DFT results

| Crystal | Symmetry | Case | Functional | Mean atomic volume [Å³ per atom] | expt. |
|---|---|---|---|---|---|
| cubic WTi<sub>3</sub>C<sub>4</sub> | Pm-3m, cubic | - | PBEsol | 9.9 | - |
| rhombohedral FeCu<sub>3</sub>Si<sub>4</sub> | R3, rhombohedral | at 2.5 GPa | PBE | 12.3 | - |
| tetragonal YSi<sub>2</sub>TaO<sub>8</sub> | I-4m2, tetragonal | - | SevenNet-0 (machine-learned potential) | 11.3 | - |
| tetragonal InPS<sub>4</sub> | I-4, tetragonal | -1% biaxial strain in the (001) plane | SevenNet-0 (machine-learned potential) | 25.5 | unstrained InPS4 (I-4): volume = 23.87 Å³/atom (diffraction) |
| GeSi7 | Amm2 | +1% biaxial strain in the (100) plane | PET-MAD-S 1.6 (machine-learned potential) | 20.8 | - |
| tetragonal thallium indium ditelluride | - | - | r2SCAN | 34.1 | volume = 32.28 Å³/atom (diffraction) |
| monoclinic GeSi<sub>3</sub> | P2/m, monoclinic | - | r2SCAN | 20.7 | - |
| WAg | Pmma | - | SevenNet-l3i5 (machine-learned potential) | 16.6 | - |
| cubic InAl<sub>3</sub>Sb<sub>4</sub> | P-43m, cubic | - | PBE | 31.7 | - |
| orthorhombic Zr<sub>2</sub>LaKO<sub>6</sub> | Pmm2, orthorhombic | - | SevenNet-l3i5 (machine-learned potential) | 14.8 | - |
| Ga3AlO6 | Cm | -2.25% biaxial strain in the (010) plane | PET-OMAD-S (machine-learned potential) | 10.0 | - |
| rhombohedral AlGaNP | R3m, rhombohedral | at 2.5 GPa | PET-OMat-S (machine-learned potential) | 15.1 | - |
| monoclinic SnRu<sub>2</sub>SeS<sub>2</sub> | Pc, monoclinic | -1% biaxial strain in the (010) plane | PBE | 17.9 | - |
| trigonal WTiC | P3m1, trigonal | -2% biaxial strain in the (10-10) plane | SevenNet-0 (machine-learned potential) | 12.7 | - |
| tetragonal Fe<sub>2</sub>CsF<sub>7</sub> | I4/mcm, tetragonal | - | PBE+U | 16.3 | - |
| rhombohedral Al<sub>2</sub>NTe | R-3m, rhombohedral | - | PBE | 15.9 | - |